formula  space group  case  measured  method  remark  result
ReSeTe  P-3m1, trigonal  -  -  rVV10  -  C13 19.68 GPa; C33 56.31 GPa; C44 13.03 GPa; maximum atom-resolved spin moment 0.538 μB; Poisson's ratio νH in the Hill approximation 0.364
GaB3PSb2As  Pm, monoclinic  -  -  PET-OMat-S (machine-learned potential)  without LO-TO splitting  highest Γ-point phonon frequency 619 cm^-1
Al2CuAg  Imm2, orthorhombic  -  -  DFT (PBE)  -  average DOS within approximately ±0.2 eV of the Fermi level 0.256 states/eV per atom; average electron speed at the Fermi level 9.076 10⁵ m/s; Drude ħω_p (rms average over x, y and z) 6.622 eV; product of resistivity and electron mean free path, averaged over directions 11.96 10⁻¹⁶ Ω m²
Zn4Se3Te  Cm  +1% uniaxial strain along [010]  -  HSE06@PBE  -  computed minimum vertical band gap 1.698 eV
Al7Ag  R-3m, rhombohedral  -  -  PET-OMat-S (machine-learned potential)  -  bulk modulus B0 75 GPa
ordered Mg0.5Zn0.5O  Pmn21, orthorhombic  -1.5% [001] uniaxial strain  -  rigid-ion Morse (force field)  -  volume per atom 11.8 Å³/atom
ZnPdMn2  P4/mmm, tetragonal  (001) biaxial strain, ε = -1.2%  -  DFT (PBE)  not the ground state  a-axis length 3.084 Å; cell parameter along the c axis 6.145 Å; D_calc 8.003 g/cm³; average nearest-neighbor distance 2.659 Å; shortest bond length from Pd to its first coordination sphere 2.685 Å; maximum first-shell bond length around palladium 3.084 Å
IrCoCuAl  F-43m  -  -  r2SCAN meta-GGA  -  net spin moment 0.36 μ_B/atom
Sn2CoNi5  Amm2, orthorhombic  pressurized to 5 GPa  -  DFT (PBE)  -  average DOS within approximately ±0.2 eV of the Fermi level 0.818 states/eV per atom; spin polarization near the Fermi level -33.04 %; maximum atom-resolved spin moment 0.681 μB
MoNi6Si6  P6/mmm, hexagonal  -  -  r2SCAN meta-GGA  without LO-TO splitting  highest Γ-point phonon frequency 477 cm^-1
GaB4P5  Cm, monoclinic  -  -  DFT (PBEsol)  -  a-axis length 11.00 Å; unit-cell parameter b 3.300 Å; cell parameter along the c axis 8.166 Å; D_calc 3.428 g/cm³; average nearest-neighbor distance 1.997 Å; interaxial angle β in the conventional cell 118.9 °
GaSc4YN6  Cm, monoclinic  using the YSc4InN6 cell parameters  -  HSE06 hybrid DFT  -  computed minimum vertical band gap 1.594 eV
BaSrTi2O6 (BST50)  P4/mmm, tetragonal  +1% uniaxial deformation along [001], cell otherwise fixed  -  DFT (PBEsol)  -  average nearest-neighbor distance 2.127 Å; shortest bond length from Sr to its first coordination sphere 2.750 Å; maximum first-shell bond length around strontium 2.784 Å
cubic BaTiO3  Pm-3m  -1.6% uniaxial strain along [110]  unstrained BaTiO3 (Pm-3m): volume 13.14 Å³/atom (298 K, diffraction)  SevenNet-l3i5 (machine-learned potential)  -  volume per atom 13.0 Å³/atom
CoTi  P-6m2, hexagonal  -  -  DFT (PBEsol)  -  a-axis length 2.815 Å; D_calc 6.820 g/cm³; average nearest-neighbor distance 2.496 Å
Ti3NbSi4  Pmmm, orthorhombic  (001) biaxial strain, ε = +1.5%  -  DFT (PBE)  -  average DOS within approximately ±0.2 eV of the Fermi level 0.614 states/eV per atom
Li2Si2O5  Ccc2  +2% biaxial strain in the (001) plane  -  GLLB-SC  -  computed minimum vertical band gap 9.251 eV
Li2TaNbO6  R3  +0.8% uniaxial strain along [11-20]  -  PET-MAD-S 1.6 (machine-learned potential)  -  volume per atom 10.6 Å³/atom
Mn2Ta  P63/mmc, hexagonal  (0001) biaxial strain, ε = +1.6%  -  DFT (PBEsol)  without LO-TO splitting  highest Γ-point phonon frequency 300 cm^-1
Al5NP4  R3m  -  -  LAK  doubtful: it includes the strain energy of another functional's geometry  ΔEf -0.70 eV atom⁻¹
ordered AlP0.5Sb0.5  R3m, rhombohedral  (11-20) biaxial strain, ε = -2.4%  -  DFT-LDA  doubtful: the gap is so narrow that the bands may be crossed or inverted  computed minimum vertical band gap 0.319 eV
Al2Se2Te  R-3m, rhombohedral  -  -  PBE+D3(BJ)  -  volume per atom 22.8 Å³/atom
IrCoAl2  I4/mmm  -  -  DFT (PBEsol)  -  ΔEf -0.75 eV atom⁻¹
WMoO6  -  sheet, +2.4% uniaxial strain along a shortest lattice vector  -  HSE06@PBE  -  computed minimum vertical band gap 3.576 eV
Ti2ZrHfN4  Cm, monoclinic  -  -  DFT (PBEsol)  -  shortest bond length from N to its first coordination sphere 2.112 Å; maximum first-shell bond length around nitrogen 2.273 Å
ScAlP2  P3m1  -  -  PET-OMAD-S (machine-learned potential)  -  softest optical mode frequency at q = 0 (negative if unstable) 63.03 cm^-1
TaSiC2  P63mc  -  -  DFT (PBEsol)  -  volume per atom 12.2 Å³/atom
Zr2LaKO6  Pmm2, orthorhombic  pressurized to 8 GPa  -  r2SCAN meta-GGA  -  computed minimum vertical band gap 3.901 eV
WNb3HfC5  R3m, rhombohedral  -  -  r2SCAN meta-GGA  doubtful: it includes the strain energy of another functional's geometry  ΔEf -0.62 eV atom⁻¹
Pb2GeSe3  P3m1, trigonal  -  -  DFT (PBEsol)  -  ΔEf -0.42 eV atom⁻¹
NiBrI  R3m, rhombohedral  (0001) biaxial strain, ε = +3%  -  rev-vdW-DF2  -  a-axis length 3.911 Å; cell parameter along the c axis 17.99 Å; D_calc 5.549 g/cm³; average nearest-neighbor distance 2.654 Å; shortest bond length from Ni to its first coordination sphere 2.631 Å; maximum first-shell bond length around nickel 2.700 Å
Y3Au3Sb4  I-43d  -  -  r²SCAN+rVV10  -  computed minimum vertical band gap 0.887 eV